Computed values

When moncheite (PtTe2) is calculated with LDA, the D(E) averaged from about 0.2 eV below to about 0.2 eV above E_F is 0.409 states/eV per atom.
We ran GGA-PBEsol on Co2Li9Ba (P6/mmm) and found that its average volume per atom is 18.4 Å3/atom.
We ran optB88-vdW on InKSe2 (P-4m2) (remark: doubtful: the cell is unstable against strain in DFT) and found that its single-crystal elastic constant C11 is 47.66 GPa, its single-crystal elastic constant C12 is 6.52 GPa, its single-crystal elastic constant C13 is 20.35 GPa, its single-crystal elastic constant C33 is 54.47 GPa and its single-crystal elastic constant C44 is -13.21 GPa.
We ran MACE-MPA-0+D3(BJ) (machine-learned potential) on GaIn3Se4 (P3m1) (remark: without LO-TO splitting) and found that its highest phonon wavenumber at q = 0 (without LO–TO splitting) is 253 1/cm.
We ran MACE-MPA-0 (machine-learned potential) on Ni3PtCo3Fe (P-4m2) and found that its incompressibility is 208 GPa.
We ran GGA-PBEsol on Ir3Co5 (Fmm2) (-3.6% biaxial strain in the (100) plane, other dimensions held) (remark: doubtful) and found that its magnetic moment is 0.84 μB/atom.
We ran PET-OMat-S (machine-learned potential) on SnPt2Fe2Sb (R3m) and found that its lowest zone-center optical phonon frequency (negative if imaginary) is 49.63 1/cm.
When InAg (P3m1) (+1.6% (0001) biaxial strain) is calculated with r²SCAN, the energy relative to the unstrained structure is 2.128 meV atom⁻¹ and the average in-plane normal stress (+ tensile, − compressive) is 1.070 GPa.
When InScN2 (P4/mmm) is calculated with SCAN, the average volume per atom is 12.0 Å3/atom.
When Al2GaIn2Sb5 (R3m) (uniaxially strained by +0.5% along [1-100]) is calculated with GGA-PBE, the a is 4.532 angstrom, the lattice parameter c is 55.37 angstrom, the crystallographic density D_x is 4.885 g/cc, the mean nearest-neighbour distance is 2.729 angstrom, the min. Ga–1NN distance is 2.691 angstrom and the longest Ga bond length in the first coordination shell is 2.747 angstrom.
We ran SevenNet-0 (machine-learned potential) on MnTl2GeTe4 (I-42m) (+2.4% (001) biaxial strain) and found that its energy relative to the unstrained structure is 3.909 meV atom⁻¹ and its average in-plane normal stress (+ tensile, − compressive) is 0.782 GPa.
We ran RPBE on Zr7WN8 (P-3m1) and found that its D(E) averaged from about 0.4 eV below to about 0.4 eV above E_F is 0.452 states/eV per atom.
When Nb (Fm-3m) is calculated with MACE-MPA-0 (machine-learned potential), the average volume per atom is 18.8 Å3/atom. When Nb (Im-3m) is measured, the volume is 18.56 Å³/atom (diffraction).
We ran r²SCAN+rVV10 on H2CoO2 (P-3m1) (-0.5% biaxial strain in the (0001) plane) and found that its average volume per atom is 7.6 Å3/atom.
We ran MACE-MPA-0+D3(BJ) (machine-learned potential) on MgZn5O6 (Cm) (-1.5% biaxial strain in the (001) plane) and found that its energy relative to the unstrained structure is 2.847 meV atom⁻¹ and its average in-plane normal stress (+ tensile, − compressive) is -2.532 GPa.
When CdZnSSe (Pmm2) (+3.6% uniaxial strain along [010], other dimensions held) is calculated with GGA-PBEsol, the mean nearest-neighbour distance is 2.449 angstrom, the min. Zn–1NN distance is 2.374 angstrom and the longest Zn bond length in the first coordination shell is 2.487 angstrom.
When HfTi3O8 (C2/m) (-1.5% uniaxial strain along [001]) is calculated with PET-OMat-S+D3(BJ) (machine-learned potential), the energy relative to the unstrained structure is 1.027 meV atom⁻¹ and the axial stress under uniaxial loading (tensile positive) is -2.029 GPa.
When Mo2S3Se (P21/m) (+0.5% uniaxial strain along [010]) is calculated with PBE+D3(BJ), the average volume per atom is 18.0 Å3/atom.
When an isolated sheet of Sb2S3 (uniaxial strain ε_xx = -1.6%, x ∥ shortest lattice vector) is calculated with PBE+D4, the electron affinity (EA) is 4.91 eV.
We ran GGA-PBE on BiFe2AlO6 (R3) (+2.4% shear strain between [1-100] and [0001]) and found that its mean nearest-neighbour distance is 1.987 angstrom, its min. Fe–1NN distance is 1.942 angstrom and its longest Fe bond length in the first coordination shell is 2.256 angstrom.
When Zn2PBr (P3m1) is calculated with LDA, the heat of formation is -0.37 eV atom⁻¹.
We ran r²SCAN on Nb2TaAsO10 (Pm) and found that its average volume per atom is 13.3 Å3/atom.
We ran GGA-PBE on ZrSi2 (Fddd) and found that its crystallographic density D_x is 4.899 g/cc, its mean nearest-neighbour distance is 2.662 angstrom, its a is 5.115 angstrom, its unit cell dimension b is 8.697 angstrom, its lattice parameter c is 8.985 angstrom and its mean distance d_avg of the 14 nearest atoms from the Zr site is 2.995 angstrom. In the lab, ZrSi2 (Cmcm) shows a density of 4.9 g/cm³ (300 K).
We ran LAK on TiFe2SrO6 (R32) (remark: not the ground state; doubtful: it includes the strain energy of another functional's geometry) and found that its heat of formation is -2.27 eV atom⁻¹.
We ran LDA on an isolated sheet of TaSnTiS6 (under an in-plane biaxial strain of +3.6%) (remark: doubtful) and found that its work function Φ is 6.21 eV.
We ran PET-OMat-S (machine-learned potential) on AlCu (P-6m2) and found that its lowest zone-center optical phonon frequency (negative if imaginary) is 164.7 1/cm.
When CaCl2 (Fm-3m) ([110]–[001] shear strain: +3.38%) is calculated with SCAN, the energy relative to the unstrained structure is -0.025 meV atom⁻¹ and the stress in shear is 0.221 GPa.
When LaN (P6_3mc) (keeping the AcN lattice) is calculated with HSE, the calculated E_g^dir is 2.685 eV.
We ran GGA-PBE on Cd5Mg3Te8 (Amm2) (Amm2-type order, 54% pairs of dissimilar atoms) and found that its heat of formation is -0.61 eV atom⁻¹.
When ilmenite-type LiAsO3 (+0.8% (0001) biaxial strain) is calculated with GGA-PBEsol, the a is 4.885 angstrom, the lattice parameter c is 14.19 angstrom, the crystallographic density D_x is 4.411 g/cc, the mean nearest-neighbour distance is 1.879 angstrom, the min. As–1NN distance is 1.846 angstrom and the longest As bond length in the first coordination shell is 1.876 angstrom. As measured, unstrained LiAsO3 (C2/c) has a density of 3.66 g/cm³ (single crystal, pycnometry). As measured, unstrained LiAsO3 (trigonal, R-3) has a = 4.808, c = 14.21 Å.
We ran MACE-MPA-0 (machine-learned potential) on Pt4FeAl3 (P3m1) and found that its single-crystal elastic constant C44 is 54.01 GPa.
When Ti2HfBa3O9 (Pmm2) (uniaxially strained by +1.6% along [010]) is calculated with r²SCAN, the average volume per atom is 13.6 Å3/atom.